PBE0 predicts that ordered AlTe0.25Se0.5S0.25 (space group P3m1) (-0.75% biaxial strain parallel to (0001)) has a calculated band gap of 1.9 eV.
rev-vdW-DF2 predicts that S3 W1 (space group Pm-3m) (+1.2% biaxial strain parallel to (111)) has a calculated band gap of 0.0 eV.
DFT-PBE gives Bi1 Li1 Pd2 (space group P4/mmm) (P4/mmm ordered phase, 33% dissimilar pairs) a calculated band gap of 0.0 eV.
HSE06@PBE predicts that Al2 Mg1 O6 Zr1 (space group R32) (at a pressure of 1.5 GPa) has a calculated band gap of 5.6 eV.
r2SCAN0 gives ordered Ge0.5Si0.5O2 (space group Cmmm) a calculated band gap of 6.0 eV.
PBE0@PBE gives Al3 La2 O9 Y1 (space group P-3m1) a calculated band gap of 5.7 eV.
GW (G0W0@PBE) gives YScAlN3 (space group P3m1) a calculated band gap of 1.0 eV.
DFT (LDA) gives Gd1 Pt3 (space group Pm-3m) a calculated band gap of 0.0 eV.
hybrid DFT (HSE06) predicts that β-Si3N4 (+3% biaxial strain parallel to (11-20)) has a calculated band gap of 5.2 eV. In the lab, unstrained Si3N4 (amorphous) shows a band gap of 5.0 eV (approximate value).
optB88-vdW gives Bi1 Sb1 Se1 Te2 (space group Cm) a calculated band gap of 0.2 eV.
DFT-PBE gives ordered W0.5Mo0.5O3 (space group P4mm) (-0.75% biaxial strain parallel to (001)) a calculated band gap of 0.2 eV.
DFT-PBEsol gives K4 P2 Zn1 (space group R-3m) (+3% biaxial strain parallel to (0001)) a calculated band gap of 0.9 eV.
HSE06@PBE gives ordered Ga0.875Al0.125Sb (space group Pmm2) (-0.8% biaxial strain parallel to (001)) a calculated band gap of 0.9 eV.
DFT (r2SCAN) predicts that rutile-type ZrO2 has a calculated band gap of 4.1 eV. Experimentally, ZrO2 (phase not stated) has a band gap of 5.8 eV (indirect).
DFT (LDA) gives MnBi2SnO6 (space group Cm) a calculated band gap of 0.0 eV.
r2SCAN+rVV10 gives Mg4 N4 V1 (space group P-43m) (-2.4% biaxial strain parallel to (001)) a calculated band gap of 0.0 eV.
HSE06@PBE gives As1 F6 Rb1 (space group R-3) a calculated band gap of 8.2 eV.
mBJ gives ordered Rb0.5Li0.5TaO3 (space group R3m) a calculated band gap of 3.9 eV.
hybrid DFT (HSE06) gives In1 N3 Sc2 (space group C2/m) a calculated band gap of 2.7 eV.
HSE06+D3(BJ) gives Al1 As6 Ga5 (space group P3m1) a calculated band gap of 1.4 eV.
HSE03 predicts that an atomically thin sheet of Se1 Te1 W1 has a calculated band gap of 1.8 eV.
DFT (LDA) predicts that ordered W0.5Mo0.5 (space group Cmme) (-1% biaxial strain parallel to (010)) has a calculated band gap of 0.0 eV.
HSE06@PBE predicts that h-BN (under biaxial strain of -4.5% in the (0001) plane, other dimensions fixed) has a calculated band gap of 5.3 eV. In experiments on unstrained BN (hexagonal, P63/mmc), the band gap is 6.4 eV (approximate).
HSE06@PBE gives Al1 Ba2 O6 Ta1 (space group P4/mmm) a calculated band gap of 2.8 eV.
LAK predicts that Ga2 In1 La2 N7 Sc2 (space group Imm2) has a calculated band gap of 1.0 eV.
DFT (r2SCAN) predicts that O6 Si2 Sn1 (space group C222) has a calculated band gap of 3.8 eV.
DFT-PBE gives Hf1 S2 Se2 Sn1 (space group Cm) a calculated band gap of 0.0 eV.
hybrid DFT (HSE06) predicts that CO2 (space group Fd-3m) has a calculated band gap of 6.0 eV.
HSE06@PBE predicts that Ge1 S1 Se1 (space group P1) has a calculated band gap of 2.7 eV.
PBE+D3(BJ) predicts that Cl3 Sb1 (space group R-3) has a calculated band gap of 3.4 eV.
hybrid DFT (HSE06) predicts that As3 Rb1 Zn4 (space group P4/mmm) (+0.8% strain applied along the [110] axis) has a calculated band gap of 0.7 eV. In the lab, unstrained As3 Rb1 Zn4 (P4/mmm) shows a band gap of 0.58 eV (polycrystal, Arrhenius fit of intrinsic resistivity above 595 K).
DFT-PBEsol predicts that C1 Mn3 Sn1 (space group Pm-3m) (-1% biaxial strain parallel to (001)) has a calculated band gap of 0.0 eV. Measurements on unstrained C1 Mn3 Sn1 (Pm-3m) find a band gap of 0 eV (a metal, no gap).